Compound; Space group; System; Method; Remark; Highest zone-center phonon frequency [cm⁻¹]; experiment
GaAlMn₂LaC; P4mm, no. 99; -; r²SCAN; "doubtful; without LO-TO splitting"; 435; -
K₂GeCl₆; I4/m, no. 87; shear strain of +4.5% between the [100] and [001] directions; GGA-PBEsol; without LO-TO splitting; 308; -
intermetallic CoCuSn₄; P4/mmm, no. 123; -; MACE-MPA-0 (machine-learned potential); without LO-TO splitting; 170; -
intermetallic TiAl₇; P2/m, no. 10; -; PET-OMAD-S (machine-learned potential); without LO-TO splitting; 343; -
Ar (argon); Pm3̄n, no. 223; external pressure of 1.5 GPa; rVV10; without LO-TO splitting; 184; -
BeZnSe₂ (beryllium zinc selenide); Pna2₁, no. 33; external pressure of 6 GPa; GGA-PBEsol; without LO-TO splitting; 569; -
Sr2PdPtSb2; Pc; on the lattice of Sr2PdPtAs2; r²SCAN; without LO-TO splitting; 270; -
intermetallic LaLi₄In; Cmmm, no. 65; -; HSE03; without LO-TO splitting; 399; -
Cd3HgS2Se2; R3m; -; GGA-PBEsol; without LO-TO splitting; 277; -
InHBrI; R3m, no. 160; same cell size and shape as YHBrI; rVV10; without LO-TO splitting; 781; -
intermetallic MgAuIn; F4̄3m, no. 216; -; r²SCAN; without LO-TO splitting; 206; -
ilmenite-type ZnGeO3; R-3; -; r²SCAN; without LO-TO splitting; 708; -
ordered Si₁.₅Ge₀.₅C₃; Cm, no. 8; (100)-plane biaxial strain: +1.5%; GGA-PBEsol; without LO-TO splitting; 931; -
ordered GaP₀.₅Sb₀.₅; Cm, no. 8; same cell size and shape as Ga₂AsSb; GGA-PBEsol; without LO-TO splitting; 324; -
CdS; Pmmn; -; GGA-PBEsol; without LO-TO splitting; 331; CdS (F-43m): highest zone-centre phonon = 246 cm⁻¹ (film, 4.1 nm, 100 K, in situ resonant Raman)
LiInS2; R-3m; -; PBEsol+D3; without LO-TO splitting; 337; LiInS2 (Pna21): highest zone-centre phonon = 400 cm⁻¹ (at room temperature, by infrared reflectivity, on a single crystal)
ordered Hg₀.₂₅Cd₀.₇₅Se₀.₂₅Te₀.₇₅; P3m1, no. 156; -; r²SCAN; without LO-TO splitting; 180; -
SrInN (strontium indium nitride); P4/nmm, no. 129; -; r²SCAN; without LO-TO splitting; 614; -
SrBi₂O₆ (strontium bismuth oxide); P3̄1m, no. 162; biaxially strained by +4.5% in the (101̄0) plane, cell otherwise fixed; r²SCAN; without LO-TO splitting; 541; -
intermetallic Nb₄Ru; Fmmm, no. 69; -; PET-OMat-S (machine-learned potential); without LO-TO splitting; 212; -
CoNiCuAl2; P3m1; +1.5% shear strain between [0001] and [1-100]; GGA-PBEsol; without LO-TO splitting; 409; -
Zr2PdAl3; R-3m; +3% uniaxial strain along [1-100], other dimensions held; EAM (force field); "doubtful: it relaxed to a cell whose proportions differ from the given one's by over 8%; without LO-TO splitting"; 368; -
RbGaIn₂Cl₆ (rubidium gallium indium chloride); R3, no. 146; same cell size and shape as RbScIn₂Cl₆; HSE; without LO-TO splitting; 276; -
Pd₂B (palladium boride); Pnnm, no. 58; uniaxially strained by +1% along [001]; PET-OMat-S (machine-learned potential); without LO-TO splitting; 558; -
ordered Mg₀.₈Hg₀.₂S₀.₂Te₀.₈; R3m, no. 160; same cell size and shape as Cd₄HgSTe₄; PET-OMAD-S (machine-learned potential); without LO-TO splitting; 337; -
A15 IrMo₃; -; external pressure of 7.5 GPa; GGA-PBEsol; without LO-TO splitting; 304; -
GeO2; Pa-3; -; r²SCAN; without LO-TO splitting; 715; GeO2 (rutile-type, P42/mnm): highest zone-centre phonon = 873 cm⁻¹ (300 K, micro-Raman spectroscopy)
intermetallic PtCo₂; Cmcm, no. 63; -; PET-OMat-S (machine-learned potential); without LO-TO splitting; 240; -
Pb₃S₂Se; Immm, no. 71; -; PET-OMAD-S (machine-learned potential); without LO-TO splitting; 192; -
ScAgS2; P-421m; -; PET-OMAD-S (machine-learned potential); without LO-TO splitting; 313; -
Li₂TaBiO₆ (lithium tantalum bismuth oxide); R3, no. 146; -; GGA-PBEsol; without LO-TO splitting; 770; -
intermetallic RuPtAl₂; P4/mmm, no. 123; -; GGA-PBEsol; without LO-TO splitting; 337; -